Calculations on LaTiPt2Zn in I-4m2 with SevenNet-l3i5 (machine-learned potential) (remark: without LO-TO splitting) yield an ω_max(Γ) of 203 cm-1.

Calculations on TiIrZnCu in F-43m with HSE06 hybrid DFT (remark: without LO-TO splitting) yield an ω_max(Γ) of 266 cm-1.

Calculations on Cs2SrCdBr6 in Fm-3m with DFT (PBEsol) (remark: without LO-TO splitting) yield an ω_max(Γ) of 178 cm-1.

With DFT (PBEsol), we obtain for B3GaN4 in P3m1 (remark: without LO-TO splitting) an ω_max(Γ) of 1216 cm-1.

Calculations on RuAl2 in Fddd with r2SCAN meta-GGA (remark: without LO-TO splitting) yield an ω_max(Γ) of 477 cm-1.

Calculations on Ca3Fe2PbO9 in P-3m1 (on the lattice of Ba3Fe2PbO9) with PET-OMat-S (machine-learned potential) (remark: without LO-TO splitting) yield an ω_max(Γ) of 593 cm-1.

With PET-OMAD-S (machine-learned potential), we obtain for In4NP3 in R3m (+2% biaxial strain in the (0001) plane) (remark: without LO-TO splitting) an ω_max(Γ) of 499 cm-1.

Calculations on SrNi2Si2 in I4/mmm with MACE-MPA-0 (machine-learned potential) (remark: without LO-TO splitting) yield an ω_max(Γ) of 290 cm-1.

Calculations on Nb5Pb in Cmmm with PET-OMAD-S (machine-learned potential) (remark: without LO-TO splitting) yield an ω_max(Γ) of 221 cm-1.

With optB88-vdW, we obtain for IBr in Cmcm (remark: doubtful: it relaxed to a cell whose proportions differ from the given one's by over 8%; without LO-TO splitting) an ω_max(Γ) of 173 cm-1.

With PET-OMAD-S (machine-learned potential), we obtain for MgBe2Te3 in Cc (remark: without LO-TO splitting) an ω_max(Γ) of 468 cm-1.

With Stillinger-Weber (force field), we obtain for Cd3HgZn2Te6 in Cm (+3% biaxial strain in the (100) plane, other dimensions held) (remark: without LO-TO splitting) an ω_max(Γ) of 247 cm-1.

Calculations on A15 V3Ga in Pm-3n (-1.5% biaxial strain in the (001) plane) with DFT (PBEsol) (remark: without LO-TO splitting) yield an ω_max(Γ) of 272 cm-1.

In experiments on unstrained CaF2 (fluorite, Fm-3m), the highest zone-centre phonon is 323 cm⁻¹ (single crystal, 300 K, Raman spectroscopy). With r2SCAN meta-GGA, we obtain for CaF2 in Fm-3m (+2.25% shear strain between [001] and [110]) (remark: without LO-TO splitting) an ω_max(Γ) of 330 cm-1.

With DFT (PBEsol), we obtain for ZrNbSn2Sb2 in P4mm (on the lattice of ZrNbGe2Sb2) (remark: without LO-TO splitting) an ω_max(Γ) of 285 cm-1.

Calculations on GaB2N2P in I-4m2 (+2.4% biaxial strain in the (001) plane) with PET-OMat-S (machine-learned potential) (remark: without LO-TO splitting) yield an ω_max(Γ) of 859 cm-1.

With DFT (PBEsol), we obtain for MgScCu2 in Fm-3m (-1% biaxial strain in the (111) plane) (remark: without LO-TO splitting) an ω_max(Γ) of 287 cm-1.

Calculations on ordered Ge0.2Si0.8 in C2/m with DFT (PBEsol) (remark: without LO-TO splitting) yield an ω_max(Γ) of 496 cm-1.

With BEEF-vdW, we obtain for Hf5Co in P4/mmm (remark: without LO-TO splitting) an ω_max(Γ) of 161 cm-1.

Calculations on NbMoPd in P4/nmm (+2% biaxial strain in the (001) plane) with CHGNet 0.3.0 (machine-learned potential) (remark: without LO-TO splitting) yield an ω_max(Γ) of 160 cm-1.

With HSE06 hybrid DFT, we obtain for B2 RhAl in Pm-3m (+1% biaxial strain in the (111) plane) (remark: without LO-TO splitting) an ω_max(Γ) of 292 cm-1.

Calculations on Zr4CdGa in I422 (+1% uniaxial strain along [110]) with DFT (PBEsol) (remark: without LO-TO splitting) yield an ω_max(Γ) of 266 cm-1.

Calculations on MnInAl2 in I4/mmm with HSE06 hybrid DFT (remark: without LO-TO splitting) yield an ω_max(Γ) of 235 cm-1.

Calculations on Sc2Co3Ga in R-3m with CHGNet 0.3.0 (machine-learned potential) (remark: without LO-TO splitting) yield an ω_max(Γ) of 269 cm-1.

Calculations on Au2GaAlO4 in Pmma with r2SCAN meta-GGA (remark: without LO-TO splitting) yield an ω_max(Γ) of 729 cm-1.

With SevenNet-0 (machine-learned potential), we obtain for LiSmS2 in R-3m (+2.25% shear strain between [0001] and [11-20]) (remark: without LO-TO splitting) an ω_max(Γ) of 269 cm-1.

With r2SCAN meta-GGA, we obtain for MoPt in Pmma (+2.4% shear strain between [010] and [001]) (remark: without LO-TO splitting) an ω_max(Γ) of 223 cm-1.

With HSE06 hybrid DFT, we obtain for GdIr2Ga2 in I4/mmm (-2% uniaxial strain along [001]) (remark: without LO-TO splitting) an ω_max(Γ) of 270 cm-1.

With PET-OMat-S (machine-learned potential), we obtain for ordered Rb0.5Cs2.5P in P3m1 (remark: without LO-TO splitting) an ω_max(Γ) of 135 cm-1.

With DFT-LDA, we obtain for KBrCl2 in R-3m (remark: without LO-TO splitting) an ω_max(Γ) of 286 cm-1.

With r2SCAN meta-GGA, we obtain for ZrAgZn in P-6m2 (remark: without LO-TO splitting) an ω_max(Γ) of 189 cm-1.

With r2SCAN meta-GGA, we obtain for Rb4CdP2 in R-3m (remark: without LO-TO splitting) an ω_max(Γ) of 341 cm-1.